DFT results

With PBE+D2, we obtain for hexagonal Ni6BSi2 (P-62m, hexagonal) (-1% biaxial strain in the (0001) plane) an average DOS within approximately ±0.2 eV of the Fermi level of 0.445 states/eV per atom.

Calculations on monoclinic MnCo2Pd5 (Pm, monoclinic) with DFT (PBE) yield an average DOS within approximately ±0.2 eV of the Fermi level of 0.954 states/eV per atom, a spin polarization around the Fermi energy of -57.79 % and a maximum site-projected spin moment of 3.689 Bohr magnetons.

Calculations on hexagonal HfMoS4 (P-6m2, hexagonal) with PBE+D3(BJ) (remark: doubtful) yield an average DOS within approximately ±0.2 eV of the Fermi level of 0.144 states/eV per atom.

Calculations on rock-salt TiN (Fm-3m) (+3.6% shear strain between [110] and [001]) with DFT (PBEsol) yield an average DOS within approximately ±0.2 eV of the Fermi level of 0.420 states/eV per atom and a mean Fermi velocity ⟨v_F⟩ of 7.034 10⁵ m/s.

With DFT (r2SCAN), we obtain for hexagonal WP (P-6m2, hexagonal) (-2% uniaxial strain along [11-20]) an average DOS within approximately ±0.2 eV of the Fermi level of 0.359 states/eV per atom and a mean Fermi velocity ⟨v_F⟩ of 7.096 10⁵ m/s.

Calculations on a freestanding sheet of CrBi2S2Te2 with LDA (VWN) yield an average DOS within approximately ±0.2 eV of the Fermi level of 0.555 states/eV per atom, a spin polarization around the Fermi energy of 99.84 % and a maximum site-projected spin moment of 3.545 Bohr magnetons.

With DFT (PBE), we obtain for cubic CoFe (Pm-3m, cubic) an average DOS within approximately ±0.2 eV of the Fermi level of 0.657 states/eV per atom, a spin polarization around the Fermi energy of -55.30 % and a maximum site-projected spin moment of 2.822 Bohr magnetons. Measurements on it find an ordered moment of 2.9 μB (for Fe, ordered alloy, neutron diffraction and magnetometer).

With DFT (PBEsol), we obtain for cubic Mn3Ga (Fm-3m, cubic) (+1% biaxial strain in the (001) plane) (remark: not the ground state) an average DOS within approximately ±0.2 eV of the Fermi level of 1.346 states/eV per atom, a mean Fermi velocity ⟨v_F⟩ of 1.404 10⁵ m/s, a spin polarization around the Fermi energy of 10.34 % and a maximum site-projected spin moment of 1.303 Bohr magnetons. Measurements on unstrained Mn3Ga (I4/mmm) find an ordered moment of 3 μB (powder, for Mn, neutron diffraction).